{"compound": "CCl3F3Si", "space_group": "C2/m", "system": "at 3 GPa", "method": "DSH", "calculated bandgap energy [eV]": 10.2}
{"compound": "Al3ReZr3Si2", "space_group": "P-62m", "method": "SevenNet-l3i5 (machine-learned potential)", "Hill shear modulus [GPa]": 42.27, "VRH Young's modulus [GPa]": 114.9, "elastic tensor component C11 [GPa]": 179.6, "elastic tensor component C12 [GPa]": 106.7, "elastic tensor component C13 [GPa]": 115.3, "elastic tensor component C33 [GPa]": 187.3}
{"compound": "Pt2Co7Y3", "space_group": "R-3m", "method": "DFT-PBEsol", "electronic density of states near the Fermi level (within about 0.4 eV) [states/eV per atom]": 1.209, "spin polarisation in the vicinity of the Fermi level [%]": -53.94, "Hill shear modulus [GPa]": 48.16, "VRH Young's modulus [GPa]": 131.0, "elastic tensor component C11 [GPa]": 235.7, "elastic tensor component C12 [GPa]": 134.4}
{"compound": "SnIr3Ca2", "space_group": "R-3m", "method": "rMS-RPBEl", "electronic density of states near the Fermi level (within about 0.2 eV) [states/eV per atom]": 0.891}
{"compound": "ZrAs2O6F2", "space_group": "P-3m1", "method": "HSE06+D3", "calculated bandgap energy [eV]": 5.9}
{"compound": "Cu2GeS3", "space_group": "Imm2", "system": "+1.5% biaxial strain in the (100) plane", "method": "DFT-HSE06", "remark": "doubtful", "calculated E_g (direct) [eV]": 0.752, "measured": "unstrained Cu2GeS3 (Cc): band gap = 1.65 eV (powder, 295 K, quantum-efficiency edge)"}
{"compound": "PdV2Ta6", "space_group": "Immm", "method": "PET-OMAD-S (machine-learned potential)", "volume per atom [Å³ per atom]": 16}
{"compound": "TaGaSrSe5", "space_group": "C2/c", "method": "DFT-PBEsol", "volume per atom [Å³ per atom]": 26}
{"compound": "Pt10Mn", "space_group": "C2/m", "method": "DFT-PBEsol", "mass density [g/cm^3]": 20.42, "mean NN distance [Å]": 2.714, "unit-cell parameter a [Å]": 14.06, "length of lattice vector b [Å]": 3.893, "lattice parameter c [Å]": 6.180, "β (conventional cell) [deg]": 105.2}
{"compound": "Ni3PdFeRe3", "space_group": "P4mm", "method": "SevenNet-l3i5 (machine-learned potential)", "lowest optical phonon frequency at Γ (imaginary shown as negative) [cm-1]": 33.85}
{"compound": "Fe2BaN4O14", "space_group": "C2/c", "method": "DFT-PBEsol", "average N-site bond length (4 nearest neighbors) [Å]": 1.664}
{"compound": "Hf2PtSi2", "space_group": "C2/m", "method": "DFT-r2SCAN", "θ_D from the mean sound velocity [K]": 323.9}
{"compound": "Zr4Pt2NiPd", "space_group": "P1", "system": "P1 order with 67% unlike pairs", "method": "BEEF-vdW", "electronic density of states near the Fermi level (within about 0.4 eV) [states/eV per atom]": 0.853}
{"compound": "V4C2AsSe", "space_group": "P-6m2", "method": "r2SCAN+rVV10", "volume per atom [Å³ per atom]": 12}
{"compound": "MoSnSe4", "space_group": "Cm", "method": "DFT (LDA)", "reflectance R at λ = 589 nm [%]": 42.86, "index of refraction at 589 nm": 2.808, "imaginary part of the refractive index at 589 nm": 2.271, "index of refraction at 193 nm": 1.072, "imaginary part of the refractive index at 193 nm": 2.098}
{"compound": "NiCuO2", "space_group": "Pmmm", "system": "-0.5% uniaxial strain along [010]", "method": "DFT-r2SCAN", "unit-cell parameter a [Å]": 2.801, "length of lattice vector b [Å]": 2.856, "lattice parameter c [Å]": 15.21, "mass density [g/cm^3]": 6.317, "mean NN distance [Å]": 1.890, "shortest bond length from Ni to its first coordination sphere [Å]": 1.864}
{"compound": "ordered In0.4Ga0.6N", "space_group": "R3m", "system": "+1% uniaxial strain along [11-20], other dimensions held", "method": "DFT-r2SCAN", "strain energy [meV per atom]": 1.044, "uniaxial stress (tension positive) [GPa]": 2.791}
{"compound": "BeO", "space_group": "Fm-3m", "method": "DFT (LDA)", "bulk elastic modulus [GPa]": 270, "measured": "BeO (wurtzite, P63mc): bulk modulus = 220.1 GPa"}
{"compound": "PbGeSi4N8", "space_group": "I-4", "method": "RS-DDH", "calculated bandgap energy [eV]": 3.5}
{"compound": "C7H6N2S8", "space_group": "C2", "method": "rVV10", "remark": "without LO-TO splitting", "top zone-centre optical mode [cm-1]": 3152}
{"compound": "ordered In0.5Ga0.25Al0.25Se", "space_group": "I-4", "method": "DFT-r2SCAN", "remark": "doubtful", "effective mass of electrons [m_0]": 0.36}
{"compound": "HfZr7C4P", "space_group": "R3m", "method": "DFT-r2SCAN", "bulk elastic modulus [GPa]": 137}
{"compound": "PdNiInSn", "space_group": "P4mm", "method": "DFT-PBEsol", "calculated bandgap energy [eV]": 0.0}
{"compound": "PbPt3Sb2", "space_group": "Cmcm", "method": "DFT-HSE06", "volume per atom [Å³ per atom]": 21}